wurtzite CoO (P63mc) by r2SCAN+U => net magnetization 0.00 μB/atom
Tl<sub>2</sub>Hg<sub>3</sub>S<sub>4</sub> (No. 15) by HSE06+D3 => theoretical band-gap energy 2.20 eV [experiment: optical gap = 2.05 eV (at an unstated temperature)]